Simulation summary

## rhombohedral NaTiTeSe in R3m, at 8 GPa
MACE-MPA-0 (machine-learned potential) results
volume: 21 A^3/atom

## tetragonal Al5CuMoW in P4/mmm, +0.75% shear strain between [110] and [001]
MACE-MPA-0 (machine-learned potential) results
E_strained − E_unstrained: 0.264 meV per atom
shear stress τ: 0.788 GPa

## antifluorite Li2Se in Fm-3m
DFT-PBEsol results
volume: 18 A^3/atom
measured: volume = 18.05 Å³/atom (diffraction)

## rhombohedral Co7Mo4Ta2 in R3m
PW91 results
remark: doubtful: it includes the strain energy of another functional's geometry
E_f: -0.1 eV atom⁻¹

## monoclinic Ti3WSi4 in Pm, at 2.5 GPa
DFT-PBE results
d_max from Ti to its first coordination shell: 2.731 angstrom
volume strain εV: -1.455 %

## InBi in Immm, +1% uniaxial strain along [100]
DFT-PBE results
near-Fermi-level density of states (DOS, window half-width ≈ 0.2 eV): 0.438 states/eV per atom
Fermi velocity averaged over the Fermi surface: 11.50 10⁵ m/s

## orthorhombic TaHfGeO6 in Imm2, at 5 GPa
DFT-PBEsol results
volume: 10 A^3/atom

## C15 V2Ta in Fd-3m, -1% uniaxial strain along [001]
DFT-r2SCAN results
theoretical bandgap: 0.0 eV
measured: unstrained V2Ta (C-15, Fd-3m): band gap = 0 eV (a metal, no gap)

## tetragonal PbGe7 in I-42m
GFN1-xTB (tight binding) results
theoretical bandgap: 0.0 eV

## cubic perovskite barium zirconate, -0.8% uniaxial strain along [111]
DFT (LDA) results
length of lattice vector a: 4.156 angstrom
density: 6.396 g cm⁻³
mean nearest-neighbour distance: 2.248 angstrom
distance from zirconium to the closest atom in its first coordination shell: 2.078 angstrom
d_max from Zr to its first coordination shell: 2.078 angstrom
average lateral strain: 0.234 %
measured: unstrained BaZrO3 (Pm-3m): a = 4.19 Å; unstrained BaZrO3 (cubic perovskite, Pm-3m): density = 6.24 g/cm³

## trigonal VNb2Ta3N6 in P3
DFT-r2SCAN results
E_f: -1.3 eV atom⁻¹

## orthorhombic NbTaN2 in Imm2, +1.5% biaxial strain in the (001) plane
HSE06@PBE results
theoretical direct band gap: 1.098 eV